Computed values

rev-vdW-DF2 predicts that SnSeTe (space group P3m1, No. 156) (in the unit cell of PtSeTe) has a bulk modulus B0 of 122 GPa.
SevenNet-0 (machine-learned potential) predicts that Ba2ZrNbO6 (space group P4/mmm) has a bulk modulus B0 of 151 GPa.
LDA predicts that BaMg2Bi2 (space group P-3m1, No. 164) has a bulk modulus B0 of 40 GPa.
SevenNet-l3i5 (machine-learned potential) predicts that L12 Fe3Ni (space group Pm-3m, No. 221) has a bulk modulus B0 of 151 GPa.
PET-MAD-S 1.6 (machine-learned potential) predicts that Mg10Al3Cd (space group Cm, No. 8) has a bulk modulus B0 of 45 GPa.
SevenNet-0+D3(BJ) (machine-learned potential) gives MgCd2ZnO4 (space group P3m1, No. 156) a bulk modulus B0 of 108 GPa.
PET-OMat-S (machine-learned potential) predicts that Ba2LaAl3O9 (space group P-3m1, No. 164) has a bulk modulus B0 of 156 GPa.
As measured, CaTiO3 (perovskite, Pnma) has a bulk modulus of 177 GPa (adiabatic). LDA predicts that cubic CaTiO3 has a bulk modulus B0 of 206 GPa.
MACE-MPA-0 (machine-learned potential) gives ScP (space group P63/mmc) a bulk modulus B0 of 88 GPa.
PBE+D3 predicts that ordered Sn0.5Ge0.25Si0.25 (space group P-4m2, No. 115) has a bulk modulus B0 of 52 GPa.
As measured, GeSe (Pnma) has a bulk modulus of 37.9 GPa. PBEsol predicts that cubic GeSe has a bulk modulus B0 of 66 GPa.
PET-OMAD-S (machine-learned potential) predicts that HfNb3Si4 (space group Pm, No. 6) has a bulk modulus B0 of 166 GPa.
PET-OMat-S (machine-learned potential) predicts that YInN2 (space group R-3m) has a bulk modulus B0 of 155 GPa.
PBEsol gives ordered In0.5Ga0.5Te (space group P4/mmm, No. 123) a bulk modulus B0 of 51 GPa.
PET-OMAD-S (machine-learned potential) predicts that Ti3V3Al2C4 (space group P3m1, No. 156) has a bulk modulus B0 of 171 GPa.
MACE-MPA-0 (machine-learned potential) gives Ga2AlNP2 (space group P3m1, No. 156) a bulk modulus B0 of 89 GPa.
GFN1-xTB (tight binding) predicts that ZrPtS2Se2 (space group Pm) (remark: doubtful: it relaxed to a cell whose proportions differ from the given one's by over 8%) has a bulk modulus B0 of 53 GPa.
PBEsol predicts that LuScO3 (space group P3m1, No. 156) has a bulk modulus B0 of 171 GPa.
Experiment gives ZrN (Fm-3m) a bulk modulus of 216 GPa (single crystal, from measured single-crystal elastic constants). rSCAN gives rock salt ZrN (space group Fm-3m, No. 225) a bulk modulus B0 of 266 GPa.
PBE predicts that cubic Ag2O (space group Pn-3m, No. 224) has a bulk modulus B0 of 70 GPa.
PET-OMAD-S (machine-learned potential) predicts that InGa2PAs2 (space group P3m1, No. 156) has a bulk modulus B0 of 63 GPa.
PBE predicts that Mg4CGe (space group P4/mmm, No. 123) (remark: doubtful: the cell is unstable against strain in DFT) has a bulk modulus B0 of 65 GPa.
MACE-MPA-0 (machine-learned potential) predicts that Na6GeSe (space group P-6m2) has a bulk modulus B0 of 15 GPa.
SevenNet-l3i5 (machine-learned potential) predicts that Co2AgAl2 (space group I4/mmm, No. 139) (remark: doubtful: it relaxed to a cell whose proportions differ from the given one's by over 8%) has a bulk modulus B0 of 149 GPa.
MACE-MPA-0 (machine-learned potential) gives CdZnGa4O8 (space group F-43m, No. 216) (in the unit cell of CdZnIn4O8) a bulk modulus B0 of 62 GPa.
SevenNet-l3i5 (machine-learned potential) gives BiRuFe2O6 (space group R3) a bulk modulus B0 of 137 GPa.
MACE-MPA-0+D3(BJ) (machine-learned potential) predicts that Cu2GaBS4 (space group I-4, No. 82) has a bulk modulus B0 of 99 GPa.
MACE-MPA-0 (machine-learned potential) gives TiTaCN (space group P4/mmm, No. 123) a bulk modulus B0 of 309 GPa.
r2SCAN gives LiPd2Sn (space group Fm-3m, No. 225) a bulk modulus B0 of 119 GPa.
MACE-MPA-0 (machine-learned potential) predicts that AgScO2 (space group P3m1, No. 156) (remark: doubtful: the cell is unstable against strain in DFT) has a bulk modulus B0 of 74 GPa.
PET-OMat-S (machine-learned potential) predicts that FeNi7 (space group C2/m, No. 12) has a bulk modulus B0 of 183 GPa.
PET-OMat-S (machine-learned potential) gives Ga2AlBAs4 (space group R3m, No. 160) a bulk modulus B0 of 69 GPa.